Computed values

Cs2RbKCd4P4 (C2/m) (-1% biaxial strain in the (010) plane) was studied in HSE06 hybrid DFT, where its computed minimum vertical band gap equals 1.013 eV. Within PBEsol+SOC, U2TlSe6 (Immm) (+2.4% biaxial strain in the (001) plane) is found to have a density of states within about 0.2 eV of the Fermi energy of 1.350 states/eV per atom, a maximum atom-resolved spin moment of 1.404 Bohr magnetons and a largest magnitude of the atomic orbital moment μ$_{L}$ of 1.950 Bohr magnetons. When Ni0.8Mn0.2 (alloy) is measured, the saturation moment per atom is 0.43 μB (96 K, at elevated temperature, not extrapolated to 0 K, magnetization). MnNi$_{4}$ (I4/m) was studied in DFT-LDA, where its net magnetic moment μ equals 0.30 μ_B/atom. Within CHGNet 0.3.0 (machine-learned potential), CoIn2GeO6 (R3) is found to have a K$_{0}$ of 86 GPa. Within HSE06 hybrid DFT, niobium monophosphide (Pnma) is found to have an E$_{f}$ of -0.86 eV atom⁻¹. Within r2SCAN meta-GGA, Sc$_{6}$AsP$_{2}$Sb$_{3}$ (C2/m) (-1.5% biaxial strain parallel to (010), zero out-of-plane strain) is found to have a computed E$_{gap}$ of 0.00 eV. Within OFR2, ScCdGa (P-6m2) is found to have an E$_{f}$ of -0.40 eV atom⁻¹. Rb$_{4}$NaI$_{5}$ (Immm) was studied in DFT (PBEsol) (remark: without LO-TO splitting), where its highest optical phonon frequency at Γ equals 121 cm⁻¹. Within r2SCAN meta-GGA, Sr2PtAuGa12 (I4/mmm) (+3% biaxial strain in the (100) plane) is found to have a volume of 20.4 Å³/atom. Within HSE06+D3, Al2SeS (Cm) is found to have a computed E$_{gap}$ of 2.29 eV. In the lab, unstrained Mg3BN3 (P63/mmc) shows a volume of 12.46 Å³/atom (diffraction). Within vdW-DF2, magnesium boronitride (P4/mmm) (under uniaxial strain of +1% in the [001] direction) is found to have a volume of 11.5 Å³/atom. Within SevenNet-0 (machine-learned potential), AuCu$_{2}$GeTe$_{4}$ (Ama2) is found to have a shear modulus (VRH average) of 7.04 GPa, a Hill-averaged Young's modulus of 20.22 GPa, a highest zone-center phonon frequency of the computed cell of 182.9 cm⁻¹, an energy relative to the I$\bar{4}$2m ordering of 8.891 meV/atom, a polycrystalline Poisson's ratio ν (Hill average) of 0.435 and an isotropic aggregate V$_{P}$ of 3.035 km/s.